Compound	Symmetry	Case	experimental value	Functional	Remark	top zone-centre optical mode [cm-1]
trigonal Zn2TaTi3	P-3m1, trigonal	-	-	DFT (PBEsol)	without LO-TO splitting	256
orthorhombic disilicon dinitride oxide	Cmc21, orthorhombic	ε_biax = +1.5% in the (001) plane	-	DFT (PBEsol)	without LO-TO splitting	1031
Au3Ag2	C2/m	-2.4% biaxial strain in the (001) plane	-	EAM (force field)	without LO-TO splitting	162
cubic ScLiC	F-43m, cubic	+1% [111] uniaxial strain	-	DFT (PBEsol)	without LO-TO splitting	518
tetragonal PdPtCa2	P4/mmm, tetragonal	-	-	DFT (PBEsol)	without LO-TO splitting	281
tetragonal Zn3Zr4Hf	P4/mmm, tetragonal	-	-	DFT (PBEsol)	without LO-TO splitting	192
tetragonal Ta2SrBaO6	P4/mmm, tetragonal	-	-	vdW-DF2	without LO-TO splitting	597
orthorhombic YSeI	Pmmn, orthorhombic	ε_biax = -2% in the (001) plane	-	rVV10	without LO-TO splitting	217
orthorhombic In3Ni3Rh3ScY2	Imm2, orthorhombic	(010) biaxial strain, ε∥ = +1%, ε⊥ = 0	-	DFT (PBEsol)	without LO-TO splitting	226
monoclinic V2CdZnCu2O8	C2/m, monoclinic	-	-	r2SCAN meta-GGA	without LO-TO splitting	842
Re3S5Se	P3m1	-	-	rVV10	without LO-TO splitting	355
tetragonal AuPt2Mg3	P4/mmm, tetragonal	ε_biax = +0.75% in the (110) plane	-	PET-OMAD-S (machine-learned potential)	without LO-TO splitting	305
Cd4Co	I4/m	-	-	r2SCAN meta-GGA	without LO-TO splitting	202
rhombohedral InB4P3As2	R3m, rhombohedral	external pressure of 6 GPa	-	DFT (PBEsol)	without LO-TO splitting	791
Rb4AlGa3Si2Ge2	Imm2	+0.8% uniaxial strain along [001]	-	PET-MAD-S 1.6+D3(BJ) (machine-learned potential)	without LO-TO splitting	439
LaCuGa2	R-3m	-	-	DFT (PBEsol)	without LO-TO splitting	212
LaCuO	P4/nmm	-	-	DFT (PBEsol)	without LO-TO splitting	468
orthorhombic GaInPAs	Pmc21, orthorhombic	-	-	r2SCAN meta-GGA	without LO-TO splitting	357
rhombohedral ScY3O6	R-3, rhombohedral	-	-	DFT (PBEsol)	without LO-TO splitting	628
α-quartz silicon dioxide	-	-	highest zone-centre phonon = 1157 cm⁻¹ (1.5 K, infrared reflectivity fit)	PET-OMAD-S (machine-learned potential)	without LO-TO splitting	1125
c-boron phosphide	-	-	highest zone-centre phonon = 794 cm⁻¹ (zinc blende, 300 K, Raman scattering)	DFT (PBEsol)	without LO-TO splitting	812
trigonal WTiP2	P-3m1, trigonal	-	-	SOGGA	without LO-TO splitting	433
hexagonal aluminum oxide	P63/mmc, hexagonal	external pressure of 12 GPa	Al2O3 (corundum, R-3c) at ambient pressure: highest zone-centre phonon = 751 cm⁻¹ (ceramic, Raman backscattering)	r2SCAN meta-GGA	without LO-TO splitting	929
rhombohedral FeV3Nb2	R-3m, rhombohedral	ε_biax = +1.5% in the (0001) plane	-	r2SCAN meta-GGA	without LO-TO splitting	400
tetragonal Mo2LaSi2N	I4/mmm, tetragonal	-	-	SevenNet-l3i5 (machine-learned potential)	without LO-TO splitting	709
orthorhombic AuRb2Cl	Cmcm, orthorhombic	+2.4% [010] uniaxial strain, lateral dimensions fixed	-	PET-OMAD-S (machine-learned potential)	without LO-TO splitting	129
tetragonal Zr2N2O	I4/mmm, tetragonal	-	-	DFT (PBEsol)	without LO-TO splitting	752
MgAgAsO4	Cmcm	-	-	MACE-MPA-0+D3(BJ) (machine-learned potential)	without LO-TO splitting	855
trigonal LaCsS2O8	P-3m1, trigonal	-	-	r2SCAN meta-GGA	without LO-TO splitting	1280
tetragonal Al2ZnW	I-4m2, tetragonal	ε_biax = +1% in the (001) plane	-	SOGGA	without LO-TO splitting	353
orthorhombic Cu2BaGeSe4	I222, orthorhombic	ε_biax = +0.75% in the (001) plane	-	PET-MAD-S 1.6+D3(BJ) (machine-learned potential)	without LO-TO splitting	271
orthorhombic Al3InP3Sb	Amm2, orthorhombic	same cell size and shape as GaAl3P3Sb	-	DFT (PBEsol)	without LO-TO splitting	426